DFT results

Within DFT-HSE06, Pb₂Ge₂S₃Se (R3̄m) (on the lattice of Pb2Sn2S3Se) is found to have a calculated Eg of 0.84 eV.

Within mBEEF, Cs₄AsI (R3̄m) is found to have a calculated Eg of 0.28 eV.

Within DFT-HSE06, CsBeAs (P4/nmm) is found to have a calculated Eg of 1.26 eV.

Within DFT-HSE06, InAl3As2Sb2 (R3m) (+3% biaxial strain in the (0001) plane) is found to have a calculated Eg of 0.94 eV.

When FeGe2 (I4/mcm) is measured, the band gap is 0 eV (metallic, no gap). FeGe₂ (Fmmm) was studied in HISS, where its calculated Eg equals 0.00 eV.

Within DFT-HSE06, ScInW2N6 (Pm) (-2% biaxial strain in the (100) plane) is found to have a calculated Eg of 2.45 eV.

La4PSbBi2 (P2/m) was studied in MN15-L, where its calculated Eg equals 0.00 eV.

Cd2ZnSeTeS (Cc) was studied in DFT-HSE06, where its calculated Eg equals 1.93 eV.

Na2FeBr4 (Cmmm) was studied in DFT-PBEsol, where its calculated Eg equals 0.00 eV.

AlB₄N₅ (R3m) (+1% biaxial strain in the (0001) plane) was studied in DD-PBE0, where its calculated Eg equals 4.77 eV.

In the lab, SnSe2 (CdI2 type (C6), P-3m1) at ambient pressure shows a band gap of 1.0 eV (indirect). Within TPSSh, SnSe₂ (R3̄m) (at 1.5 GPa) is found to have a calculated Eg of 0.65 eV.

ZnHgSn₂O₆ (R3) was studied in DFT-PBEsol, where its calculated Eg equals 0.39 eV.

Within DFT-HSE06, InBi (P4₂/mnm) is found to have a calculated Eg of 0.00 eV.

MoPd3 (P63/mmc) was studied in HSE12s, where its calculated Eg equals 0.00 eV.

Within DFT-HSE06, KScTe₂ (R3̄m) is found to have a calculated Eg of 1.61 eV.

Within DD-RSH-CAM, RbCuSe (I4/mmm) is found to have a calculated Eg of 3.57 eV.

As measured, Ne (fcc, Fm-3m) has a band gap of 21.69 eV. Ne (Pm3̄n) was studied in vdW-DF2, where its calculated Eg equals 11.41 eV.

Within DFT-HSE06, La₃Al₄Ge₂ (P6̄2m) is found to have a calculated Eg of 0.00 eV.

Sc₃Al₃PNO₆ (Cm) was studied in evGW0@r2SCAN, where its calculated Eg equals 3.74 eV.

Within DFT-HSE06, AgIr₇ (P4/mmm) (-1.5% biaxial strain in the (110) plane) is found to have a calculated Eg of 0.00 eV.

AgCuGa (P-6m2) was studied in r2SCAN-L, where its calculated Eg equals 0.00 eV.

Within DFT-HSE06, CdAgPO₄ (I4̄) is found to have a calculated Eg of 3.05 eV.

Within DFT-HSE06, Cu₄Si (I4/m) is found to have a calculated Eg of 0.00 eV.

Within HISS, LaPt3 (Pm-3m) is found to have a calculated Eg of 0.00 eV.